NbSiC$_2$ (space group #160) by GGA-PBE → electronic density of states at the Fermi level N(E$_F$) 0.500 states/eV per atom, average electron speed at the Fermi level 3.326 10⁵ m/s
Sn$_2$HfS$_5$Se (space group #8), freestanding sheet, layer number N = 1 by vdW-DF-cx → IP 6.44 eV
LaLuTaNbO8 (space group P2) by WC (remark: doubtful: it includes the strain energy of another functional's geometry) → formation enthalpy -3.23 eV per atom
SnSeS (space group Imma) by PET-MAD-S 1.6 (machine-learned potential) → formation enthalpy -0.46 eV per atom
WVN$_2$ (space group #187), (11$\bar{2}$0) face, 5.7 Å thick layer by GGA-PBE → WF 4.52 eV
LiFeAs (space group P4/nmm), (100) surface, 7.6 Å film by GGA-PBEsol → WF 4.19 eV
FeCo (space group #65), (1 0 0) face, 7.0 Å thick layer by GGA-PBEsol (remark: doubtful) → spin polarization near the Fermi level -80.34 %
zircon (ZrSiO$_4$), (1 1 0) face, 7.1 Å thick layer by PBE0@PBE → IP 9.44 eV
Zn$_4$SO$_3$ (space group #215) by GGA-PBE → density 5.037 g/cm3, avg. NN distance r$_{NN}$ 2.068 angstrom, a 4.829 angstrom, mean bond length at the O site for 4-fold coordination 2.041 angstrom, mean bond length at the S site for 4-fold coordination 2.261 angstrom
MgMn$_3$C (space group #221) by GGA-PBEsol → mean atomic volume 11.4 Å^3/atom
Bi2Te2S (space group R3m) by GLLB-SC → calculated band gap E$_g$ 1.19 eV; vs measured: Bi2Te2S (R-3m): band gap = 0.22 eV (polycrystal, from the Seebeck coefficient against temperature)
rutile-type nickel(II) fluoride, (0 0 1) face, 4.6 Å thick layer by GGA-PBEsol (remark: doubtful) → surface energy 0.82 J/m²
ordered Zr$_{0.5}$Ti$_{0.5}$Se$_2$ (space group #10), freestanding sheet, 2L by revPBE (remark: doubtful) → WF 5.25 eV
PbGeBi$_2$Te$_5$ (space group #1) by DFT-LDA (remark: doubtful: the gap is so narrow that the bands may be inverted) → m$_e$* 0.18 m0
ordered Mg$_{0.4}$Zn$_{0.6}$S (space group #160), In$_{Mg}$ (site 2 of 2), 1 in every 8 substituted by AM05 (remark: doubtful: it includes the strain energy of another functional's geometry) → substitution energy E$_{sub}$ 2.81 eV
Nb$_2$LiO$_5$ (space group #59), (0 1 0) face, 6.1 Å thick layer by GGA-PBEsol → avg. NN distance r$_{NN}$ 1.897 angstrom, film thickness (nucleus to nucleus) 4.634 angstrom, min. internuclear distance 1.854 angstrom
delafossite copper indium oxide (space group #166), (10$\bar{1}$0) face, 5.8 Å thick layer by GGA-PBE → WF 5.52 eV
AlAg (space group #141) by r²SCAN → near-Fermi-level density of states (DOS, window half-width ≈ 0.2 eV) 0.337 states/eV per atom, average electron speed at the Fermi level 10.61 10⁵ m/s
arsenic selenide, I$_{Se}$ (site 1 of 3) in a sheet, dopant: I, 16.7% by SCAN (remark: doubtful) → IP 4.56 eV
NiPtRu$_2$ (space group #12), (0 1 0) face, 8.1 Å thick layer by GGA-PBEsol → WF 4.87 eV
VHfN$_2$ (space group #187), (11$\bar{2}$0) face, 3.6 Å thick layer by DFT-LDA → WF 2.72 eV
Zr$_2$HfN$_3$ (space group #139), (0 0 1) face, 13.8 Å thick layer by r²SCAN → WF 2.02 eV
WP2 (space group C2/m), neutral W vacancy, 36-atom cell, P-rich by r²SCAN → E$_{form}$ 1.55 eV
theta-aluminum oxide, N$_{O}$ (site 2 of 3), dopant: N, 8.33% by HSE06@PBE (remark: doubtful) → calculated widest band gap in the vicinity of the Fermi level 3.450 eV; vs measured: undoped Al2O3 (θ, C2/m): band gap = 7.4 eV
NiK$_2$O$_2$ (space group #139) by SevenNet-0+D3(BJ) (machine-learned potential) → mean atomic volume 19.7 Å^3/atom; vs measured: volume = 20.06 Å³/atom (diffraction)
ZrNbN$_2$ (space group #187), (11$\bar{2}$0) face, 9.1 Å thick layer by r²SCAN → calculated band gap E$_g$ 0.00 eV
PdBaF$_4$ (space group #140), neutral v$_{Pd}$, 24-atom supercell, referenced to the pure elements by MACE-MPA-0 (machine-learned potential) → E$_{form}$ 1.73 eV
rubidium hexafluorostannate (space group #164), (10$\bar{1}$0) face, 16.1 Å thick layer by GGA-PBE → IP 7.39 eV
1T-platinum disulfide, freestanding sheet, 3L by HSE06@PBE → calculated band gap E$_g$ 1.15 eV; vs measured: PtS2 (1T layered, P-3m1): band gap = 1.03 eV (few layers, film, 3.8 nm, 77 K, STS)
hexagonal lanthana (space group #164), (0001) face, 18.6 Å thick layer by GGA-PBE → EA 1.58 eV; vs measured: La2O3 (P-3m1): electron affinity = 1.9 eV
MnP-type platinum monogermanide by GGA-PBEsol → density 13.74 g/cm3, avg. NN distance r$_{NN}$ 2.487 angstrom, a 5.745 angstrom, b 3.701 angstrom, c-axis lattice parameter 6.086 angstrom, mean bond length at the Ge site for 8-fold coordination 2.690 angstrom; vs measured: a = 5.75, b = 3.72, c = 6.11 Å (powder, X-ray diffraction, on the paper's own axes)
BiSbSe$_2$Te, neutral v$_{Sb}$ in a sheet, supercell of 20 atoms by DFT-LDA → calculated widest band gap in the vicinity of the Fermi level 0.662 eV, calculated ε(lowest unoccupied) − ε(highest occupied) 0.000 eV